DFT results

Al₂CTe in #122 / Boltzmann equation in r2SCAN+rVV10 / r2SCAN BTE coherent share of κ_lat at 300 K: 0.78 % / κL,max/κL,min at 300 K (r2SCAN, BTE): 1.14 / 300 K lattice thermal conductivity (LTC) in the lowest-κ direction from r2SCAN Boltzmann transport calculations: 20.15 W m⁻¹ K⁻¹ / average phonon broadening relative to mode frequency at 300 K from the BTE with the r2SCAN functional: 0.48 % / average κ_lat (r2SCAN+vdW, 300 K): 21.1 W m⁻¹ K⁻¹
SiAsN₃ in #4 / r2SCAN meta-GGA / net magnetization: 0.0 μ_B/atom
HfZr₂Si₂ in #127, (111) surface plane / r2SCAN meta-GGA / specific surface energy: 2.1 J/m²
RbNbSe₃ in #36 / r2SCAN+rVV10 / E_form: -1.1 eV/atom
CuBeGaSe3 in Cm / r2SCAN meta-GGA / BTE-calculated LTC along the a axis at 300 K using r2SCAN: 10.12 W m⁻¹ K⁻¹ / b-axis lattice thermal conductivity at 300 K from the Boltzmann transport equation with r2SCAN: 12.18 W m⁻¹ K⁻¹ / κL,c(300 K) from DFT (r2SCAN) + phonon BTE: 9.16 W m⁻¹ K⁻¹ / Λ50 at 300 K (phonon BTE, r2SCAN): 153.3 nm / direction-averaged phonon thermal conductivity of the isotopically pure crystal at 300 K from the Boltzmann transport equation with r2SCAN: 10.79 W m⁻¹ K⁻¹ / fractional four-phonon contribution to the inverse lifetime of heat-carrying phonons at 300 K from Boltzmann transport theory at the r2SCAN level: 11.2 %
Ti₂Ge in #194 / r2SCAN+rVV10 / T_vis (daylight, 10 nm thick film): 23 % / plasmonic FOM (−Re ε/Im ε) at 633 nm: 0.00 / reflectivity at 633 nm: 52 % / reflectivity difference ΔR between polarisations at λ = 633 nm: 11 points
Ti₃SnO₈ in #3 / HSE06 hybrid DFT / net magnetization: 0.0 μ_B/atom
Ce₂Co₁₅Ni₂ in #166 / r2SCAN meta-GGA / mean atomic volume: 13 A^3/atom
wurtzite InAs in P63mc / G0W0@r2SCAN, with spin-orbit coupling where it matters, averaged at 300 K, over all directions / average hole effective mass (G0W0): 0.495 m_0; vs expt.: InAs (F-43m): hole mass 0.41 m_e (mean value)
Pd₃Pb₂S₂ in #166, (0001) surface plane / r2SCAN+rVV10 / E_vac − EF: 4.6 eV
MnFeCl₄ in #166 / r2SCAN+U+rVV10 / compression modulus: 25 GPa
chalcopyrite MgSiAs₂ in #122 / G0W0 with spin-orbit coupling / calculated band gap: 2.1 eV; vs expt.: optical gap 1.83 eV (at an unstated temperature)
CaNi₄Sb₂ in #140 / r2SCAN meta-GGA / shear modulus: 35 GPa / E: 95 GPa
TlAsO₂ in #29 / r2SCAN+rVV10 / mean atomic volume: 18 A^3/atom
HoWC₂ in #62, (102) surface plane / r2SCAN meta-GGA / specific surface energy: 2.0 J/m²
orpiment (As₂S₃) / r2SCAN+rVV10 / compression modulus: 21 GPa; vs expt.: bulk modulus 13.3 GPa (monoclinic alpha (orpiment), 300 K, high-pressure powder XRD)
AgInGeS₄ in #82 / HSE06 hybrid DFT / calculated band gap: 2.8 eV
LuBiO₃ in #161 / HSE06 hybrid DFT / net magnetization: 0.0 μ_B/atom
Ag₂BeSnS₄ in #82 / r2SCAN meta-GGA / volumetric mass density: 4.62 g/cm3 / ΔE vs. competing phases: 2 meV per atom / E_coh: 3.62 eV/atom
Sc₁₀Ga₃Sb₃ in #189 / r2SCAN meta-GGA / mean atomic volume: 22 A^3/atom
GaGeO₃ in #162, temperature: 300 / DFT (PBEsol) / largest principal value of the PBEsol BTE lattice thermal conductivity tensor at 300 K: 26.73 W m⁻¹ K⁻¹ / directionally averaged isotopically pure lattice thermal conductivity κ_lat at 300 K from the Boltzmann transport equation with the PBEsol functional: 24.15 W m⁻¹ K⁻¹ / τ_4ph⁻¹/τ_tot⁻¹ of heat-carrying modes (300 K, BTE, PBEsol): 3.5 % / thermal-conductivity-weighted median phonon mean free path Λ50 at 300 K (Boltzmann transport, PBEsol): 170.3 nm / a-axis lattice thermal conductivity at 300 K (BTE, PBEsol): 26.73 W m⁻¹ K⁻¹ / PBEsol phonon thermal conductivity in the b direction at 300 K from Boltzmann transport theory: 26.73 W m⁻¹ K⁻¹
Ge₃SiO₈ in #154 / r2SCAN meta-GGA / largest eigenvalue of κ_lat (r2SCAN, phonon BTE, T = 300 K): 8.70 W m⁻¹ K⁻¹
MgZrO₃ in #161 / r2SCAN meta-GGA / calculated smallest valence-to-conduction band separation at the same k-point: 5.30 eV
TlYTe₂ in #166 / derived from AMSET without the carriers' screening of phonons (r2SCAN's bands fitted to HSE06's, with spin-orbit coupling), and from the phonons' Boltzmann equation (r2SCAN+rVV10) / ZT_max (n-type, T = 900 K, κph scaled from 300 K): 1.91
CdSbP in C2 / AMSET without the carriers' screening of phonons (r2SCAN's bands fitted to HSE06's, with spin-orbit coupling) / p-type Seebeck coefficient S (10¹⁹ cm⁻³, 600 K, AMSET): 326 μV K⁻¹ / polar optical phonon scattering rate of holes in the pure crystal at 600 K: 46.6 per ps
Nb4O5 in P42/nmc / r2SCAN meta-GGA / shear modulus: 127 GPa / E: 325 GPa
Ti₆IrGa in #200, (321) surface plane / DFT-LDA / specific surface energy: 2.4 J/m²
MnFe₄Si₃ in #38 / r2SCAN meta-GGA / calculated band gap: 0.0 eV
(C₆H₁₆O₂N₄)F₂ in #14, gap: G0W0 / derived from HSE06+D3, and from the Bethe-Salpeter equation (on r2SCAN's bands, from G0W0's gap), with any spin-orbit correction / first bright exciton energy with spin-orbit correction: 5.82 eV
Sc₆Ni₁₆Si₇ G-phase / r2SCAN meta-GGA / intermediate-to-maximum principal plasma frequency ratio: 1 / solar absorptance αs (flat surface): 41 % / T_vis (daylight, 10 nm thick film): 28 % / plasmonic FOM (−Re ε/Im ε) at 633 nm: 0.13 / reflectivity at 633 nm: 54 % / reflectivity difference ΔR between polarisations at λ = 633 nm: 0 points
LiBa2Ag3Bi4 in P4mm / r2SCAN meta-GGA / volumetric mass density: 8.25 g/cm3 / ΔE vs. competing phases: 19 meV per atom / E_coh: 2.89 eV/atom / DOS(EF): 0.32 per eV per atom
BiZnO2Cl in P21/m / r2SCAN+rVV10 / calculated band gap: 3.9 eV